Calculated properties

Compound & Symmetry & System & Functional & Remark & Volume [Å³ per atom] & experiment \\
\hline
Ni & - & +0.8% [001] uniaxial strain & PBEsol & - & 10.4 & unstrained Ni (Fm-3m): volume = 10.94 Å³/atom (diffraction) \\
BaSrHf2O6 & P4/mmm & at 3 GPa & PBE & - & 14.3 & - \\
LiLu₄Co & F4̄3m, cubic & - & PBE & - & 23.8 & - \\
CeRu₂Si₂ & I4/mmm, tetragonal & biaxially strained by -1.5% in the (001) plane & r2SCAN & - & 16.6 & unstrained CeRu2Si2 (I4/mmm): volume = 17.15 Å³/atom (diffraction) \\
CaCd & R3̄m, rhombohedral & - & PBEsol & - & 29.9 & - \\
GaB₃N₄ & C2/m, monoclinic & - & rev-vdW-DF2 & - & 10.0 & - \\
ScCu3Se3 & R-3 & +3% biaxial strain in the (0001) plane & PET-OMAD-S (machine-learned potential) & - & 18.5 & - \\
Na₆CTe & Pmmm, orthorhombic & - & PBE & - & 33.3 & - \\
SrHoMn₂O₆ & Pmn2₁, orthorhombic & - & PBE+U & - & 11.6 & - \\
BaSr2Sn3O9 & P4/mmm & - & PET-OMAD-S (machine-learned potential) & - & 13.6 & - \\
TiCoSi & P6̄2m, hexagonal & biaxially strained by -4.5% in the (0001) plane & PBEsol & - & 12.0 & - \\
α-NaOH & - & - & PET-OMAD-S (machine-learned potential) & - & 10.4 & NaOH (P21/m): volume = 10.98 Å³/atom (diffraction) \\
ordered Si₀.₅Sn₀.₅ & Cm, monoclinic & biaxially strained by +0.75% in the (001) plane & r2SCAN & - & 27.2 & - \\
CrMoN2 & P3m1 & -3% uniaxial strain along [1-100] & TPSS & - & 9.0 & - \\
ordered WS₁.₇₅Se₀.₂₅ & Pm, monoclinic & -1% [010] uniaxial strain & PBE+D3(BJ) & - & 17.6 & - \\
RuMn & Pm3̄m, cubic & - & WC & - & 13.0 & - \\
Li₂Sb₂O₃Te₃ & R3, rhombohedral & - & PBEsol & - & 20.6 & - \\
RhIrO₄ & Pmn2₁, orthorhombic & - & PBEsol & - & 10.4 & - \\
InCuNiSn & Pmn2₁, orthorhombic & - & PBE & - & 17.7 & - \\
21R-ZnS & R3m, rhombohedral & initial space group R3m, form 1 & Stillinger-Weber (force field) & - & 19.8 & ZnS (4-layer polytype, P63mc): volume = 19.81 Å³/atom (diffraction) \\
Au₂Bi₂PNCl₂ & R3m, rhombohedral & under 1.5 GPa & vdW-DF-C09 & - & 22.4 & - \\
Ni₂Ge & P6₃/mmc, hexagonal & under 5 GPa & PET-OMAD-S (machine-learned potential) & - & 11.1 & - \\
ordered Hf₀.₂₅Zr₀.₇₅O₂ & C2/m, monoclinic & - & CHGNet 0.3.0 (machine-learned potential) & - & 13.2 & - \\
BaS2 & Cmmm & - & r2SCAN+D3(BJ) & - & 29.0 & BaS2 (C2/c): volume = 29.04 Å³/atom (diffraction) \\
SrSc₂HfO₆ & P4/mmm, tetragonal & under 3 GPa & PBEsol & - & 12.1 & - \\
Mn2Fe2Co & Cm & +1.2% biaxial strain in the (001) plane & PBEsol & doubtful & 10.3 & - \\
TaVO₅ & Cm, monoclinic & - & PBE & - & 13.4 & TaVO5 (Pnma): volume = 16.19 Å³/atom (diffraction) \\
ordered Hf₀.₅Zr₀.₅F₄ & P2, monoclinic & - & PBE+D3(BJ) & - & 12.6 & - \\
GeSi₆C₇ & R3m, rhombohedral & under 6 GPa & rev-vdW-DF2 & - & 10.6 & - \\
thortveitite-type In₂Si₂O₇ & - & - & PBE & - & 12.5 & volume = 11.89 Å³/atom (300 K, diffraction) \\
Bi2S3 & R-3m & - & SevenNet-l3i5+D3(BJ) (machine-learned potential) & - & 25.1 & Bi2S3 (Pnma): volume = 24.91 Å³/atom (diffraction) \\
ordered ZnS₀.₂₅Te₀.₅Se₀.₂₅ & Pmm2, orthorhombic & - & Stillinger-Weber (force field) & - & 24.9 & - \\